NaTlCl$_{2}$ [Cmcm]
functional: hybrid DFT (HSE06)
computed least direct gap: 4.23 eV

Bi$_{3}$GaO$_{6}$ [R3]
functional: r²SCAN+rVV10
computed least direct gap: 2.47 eV

La$_{2}$BiH$_{3}$ [C2/m]
functional: r²SCANh
computed least direct gap: 1.33 eV
density: 7.02 g/cm³
energy above competing phases: 13 meV/atom

FeSbO$_{4}$ [Pnc2]
functional: hybrid DFT (HSE06)
computed least direct gap: 3.66 eV

BaSO4 [Imma]
functional: hybrid DFT (HSE06)
computed least direct gap: 7.25 eV
density: 4.06 g/cm³
energy above competing phases: 47 meV/atom
measured: BaSO4 (barite, Pnma): density = 4.4 g/cm³ (from specific gravity)

Cu$_{2}$AsP$_{3}$ [P$\bar{1}$]
functional: hybrid DFT (HSE06)
computed least direct gap: 1.48 eV

ilmenite NaBiO3 [R-3]
functional: hybrid DFT (HSE06)
computed least direct gap: 2.78 eV

Cs3Cu2Br5 [Cmcm]
functional: hybrid DFT (HSE06)
computed least direct gap: 3.59 eV

MgTiN$_{2}$ [R$\bar{3}$m]
functional: DFT (r2SCAN)
computed least direct gap: 1.71 eV

Sr2PoBr2 [P-3m1]
functional: hybrid DFT (HSE06)
computed least direct gap: 3.29 eV

Ca$_{3}$Fe$_{2}$Ge$_{3}$O$_{12}$ [Ia$\bar{3}$d]
functional: r²SCAN+U
computed least direct gap: 2.89 eV

BaHgSe$_{2}$ [Pmc2$_{1}$]
functional: hybrid DFT (HSE06)
computed least direct gap: 1.62 eV
measured: band gap = 1.56 eV (optical diffuse reflectance spectroscopy)

LaTiTaO$_{6}$ [P312]
functional: DFT-PBE
computed least direct gap: 3.57 eV

TiSiSe$_{3}$ [P$\bar{1}$]
functional: r²SCAN+rVV10
computed least direct gap: 0.34 eV

KBi [P21/c]
functional: hybrid DFT (HSE06)
computed least direct gap: 0.88 eV

alpha-CdSO₄
functional: hybrid DFT (HSE06)
computed least direct gap: 5.45 eV
density: 4.57 g/cm³
energy above competing phases: 10 meV/atom
measured: density = 4.69 g/cm³ (293 K)

Rb$_{2}$NaTaS$_{4}$ [C2]
functional: hybrid DFT (HSE06)
computed least direct gap: 3.87 eV

MnSiO$_{2}$(OH)$_{2}$ [P2$_{1}$]
functional: DFT-PBE
computed least direct gap: 2.64 eV

LuCuSe2 [I-42d]
functional: hybrid DFT (HSE06)
computed least direct gap: 2.65 eV

tetragonal K₂RuCl₆ (potassium hexachlororuthenate(IV)) [I4/mmm]
functional: hybrid DFT (HSE06)
computed least direct gap: 1.83 eV

Ni$_{2}$O$_{3}$ [Cc]
functional: r²SCAN+U
computed least direct gap: 0.27 eV

SiB2O5 [I-4]
functional: DFT-PBE
computed least direct gap: 6.06 eV

Ba$_{2}$PbTiO$_{6}$ [Amm2]
functional: r²SCANh
computed least direct gap: 2.39 eV
density: 7.20 g/cm³
energy above competing phases: 15 meV/atom

T′-phase Nd$_{2}$CuO$_{4}$
functional: hybrid DFT (HSE06)
remark: 4f levels left out
computed least direct gap: 2.78 eV